Simulation summary

r²SCAN run on U2Rh6B (Fm-3m), no spin finished: heat of formation = -0.67 eV/atom
r2SCAN+U run on triclinic cobalt metavanadate (P1̄) finished: magnetic moment per atom = 0.00 Bohr magnetons per atom; vs experiment: CoV2O6 (C2/m): saturation moment per atom 0.5 μB (powder, in a saturating field, 2 K, SQUID-VSM)
r2SCAN+U run on monoclinic Co₂Fe₃VO₈ (C2/m) finished: max. atomic moment = 3.96 Bohr magnetons, spontaneous magnetization = 0.24 T, E(lowest non-FM order) − E(FM) = -177 meV per magnetic atom
G0W0@HSE06 run on tetragonal RbTlCl₄ (I4₁/a), start: HSE06 finished: smallest direct quasiparticle gap from G0W0 on top of HSE06 = 5.61 eV, smallest vertical gap relative to the band gap Eg, both from HSE06-based G₀W₀ = 0.00 eV
r²SCAN run on orthorhombic K₅Mo₃Re₈O₃₁ (Amm2) finished: heat of formation = -1.92 eV/atom
r²SCAN run on CsSe (Immm) finished: heat of formation = -1.14 eV/atom
r²SCAN run on hexagonal TaRhSi (P6̄2m) finished: magnetic moment per atom = 0.00 Bohr magnetons per atom
r²SCAN run on orthorhombic MgH(BH₄) (P2₁2₁2₁) finished: clamped-ion permittivity ε∞ computed with the r2SCAN functional = 2.05
r²SCAN run on Tl2CdGeSe4 (I-42m) finished: heat of formation = -0.54 eV/atom
r²SCAN run on cubic MgRu₂Si (Fm3̄m) finished: heat of formation = -0.36 eV/atom
r²SCAN run on chalcopyrite CuGaS2 (I-42d) finished: D_calc = 4.41 g cm⁻³, energy relative to competing phases = -68 meV per atom, cohesive energy per atom = 3.87 eV/atom; vs experiment: density 4.35 g/cm³ (chalcopyrite)
r²SCAN run on rhombohedral LiHfSe₂ (R3̄m) finished: mean atomic volume = 19.8 Å³/atom
HSE run on trigonal boron monosulfide (P3̄m1) finished: magnetic moment per atom = 0.00 Bohr magnetons per atom
r2SCAN+rVV10 run on NaAgCu2O4 (C2/m) finished: heat of formation = -0.85 eV/atom
r²SCAN run on hexagonal RbLuSe₂ (P6₃/mmc) finished: mean atomic volume = 29.7 Å³/atom; vs experiment: RbLuSe2 (R-3m): volume 29.06 Å³/atom (153 K, diffraction)
r²SCAN run on Ni3CoO4 (R-3m) finished: D_calc = 6.80 g cm⁻³, energy relative to competing phases = 32 meV per atom, cohesive energy per atom = 4.90 eV/atom
r2SCAN+rVV10 run on monoclinic CsK₂Au₃Bi₂ (C2/m) finished: shear modulus μ = 8 GPa, elastic modulus = 20 GPa
r²SCAN run on monoclinic MgGeO₂(OH)₂ (Pm) finished: mean atomic volume = 7.9 Å³/atom
r²SCAN run on Sc4Ru7Ge6 (Im-3m) finished: heat of formation = -0.65 eV/atom
PBEsol, harmonic run on rhombohedral Rb₃Cl₂ (R3̄m) finished: lowest Γ-point optical phonon frequency (PBEsol, negative if imaginary) = 32 cm⁻¹, ω_max(Γ) (PBEsol, no NAC) = 143 cm⁻¹, lowest phonon frequency at cell-doubling q-points (PBEsol, negative if imaginary) = 7 cm⁻¹, most negative phonon frequency (PBEsol, 0 if no imaginary modes) = 0 cm⁻¹, ω_max (PBEsol phonons) = 143 cm⁻¹, ⟨ωph⟩ from PBEsol = 76 cm⁻¹
r2SCAN+rVV10 run on MgMnVTe3 (P-6m2) finished: mean atomic volume = 24.3 Å³/atom
r²SCAN run on B2 TiRh finished: heat of formation = -0.77 eV/atom; vs experiment: TiRh (phase not stated): formation enthalpy -143 kJ/mol (calorimetry at 1400 K, high-temperature mixing calorimetry)
r²SCAN run on NaSi2N3 (Cmc21) finished: clamped-ion permittivity ε∞ computed with the r2SCAN functional = 3.90
r2SCAN+U run on tetragonal Sr₂NiTaO₆ (I4/m) (remark: the magnetic order is undecided) finished: magnetic moment per atom = 0.10 Bohr magnetons per atom